formula	symmetry	system	functional	remark	result	observed
ordered BeS₀.₅Se₀.₅	No. 122	-	DFT-PBEsol	doubtful	electron band mass 0.35 m₀	-
MgZn3O4	Pmmm	-	DFT-HSE06	-	calculated band gap E_g 3.1 eV	Mg0.25Zn0.75O (alloy, wurtzite, P63mc): band gap 3.8 eV (film, 300 K, optical absorption)
AlB2-type VB2	P6/mmm	+1.5% uniaxial strain along [0001]	DFT-r2SCAN	-	density of electronic states g(E) within roughly 0.2 eV on either side of the Fermi level 0.398 states/eV per atom; average Fermi velocity 4.963 10⁵ m/s; E(ε) − E(0) 2.485 meV/atom; uniaxial stress σ (positive in tension) 6.947 GPa	-
N₂NbZr₃	No. 38	-	PET-MAD-S 1.6 (machine-learned potential)	-	bulk modulus 177 GPa	-
Pd₂PtV	No. 123	-	DFT (LDA)	-	formation energy from the elements -0.3 eV per atom	-
C₅PbSi₄	No. 44	-	DFT-PBEsol	-	lowest optical-branch frequency at the BZ center (negative for an imaginary mode) 119.1 cm-1	-
Ge₅Sn	No. 44	(010) in-plane biaxial strain of +4.5%, no out-of-plane cell relaxation	GFN1-xTB (tight binding)	-	lowest optical-branch frequency at the BZ center (negative for an imaginary mode) 60.98 cm-1	-
CoPdNi4	P3m1	-	DFT-r2SCAN	-	lowest optical-branch frequency at the BZ center (negative for an imaginary mode) 62.91 cm-1	-
Br₂CaZn	No. 166	-	r2SCAN+rVV10+SOC	-	average volume per atom 35 Å³ per atom	-
S₂Se₃Sr₆Te	No. 12	-	DFT-HSE06	-	average volume per atom 31 Å³ per atom	-
PbPt₂Sc	No. 225	-	rMS-RPBEl	-	formation energy from the elements -0.6 eV per atom	-
AlAuBaGe₂	No. 107	-	MACE-MPA-0 (machine-learned potential)	-	average volume per atom 23 Å³ per atom	-